Calculated properties

[r2SCAN+rVV10] thorium nitride chloride (ThNCl) (space group #166): calculated band gap Eg = 2.3 eV [experimental value: ThNCl (P4/nmm): band gap 3.79 eV (UV-vis diffuse reflectance)]